Simulation summary

crystal  symmetry  case  functional  theoretical band gap [eV]  experiment
2H-SiC  P63mc  (10-10) surface, 8.0 Å film, hydrogen-capped  HSE06@PBE  4.0  bulk SiC (2H, P63mc): band gap 3.2 eV
alpha-hafnium chloronitride  -  -  optB88-vdW  2.4  HfNCl (β, R-3m): band gap 3.5 eV (indirect, approximate)
monoclinic zirconium oxide(001) slab  P21/c  10.6 Å film  PBEsol  3.9  bulk ZrO2 (P21/c): band gap 5.5 eV
Pb2SSe(110) slab  P4/mmm  12.0 Å film  PBEsol  0.9  bulk PbS0.5Se0.5 (alloy, Fm-3m): band gap 0.33 eV (300 K)
Ga2AlPAs2  Imm2  (010) surface, 11.9 Å film  PBEsol+D3  0.9  -
In2PAs(110) slab  I-42d  12.9 Å film  PBEsol  0.7  -
PdTa2S2Se4  Cm  -  r²SCAN+rVV10  0.0  -
gallium monosulfide (GaS)  -  two-dimensional structure  PBE+D4  2.3  -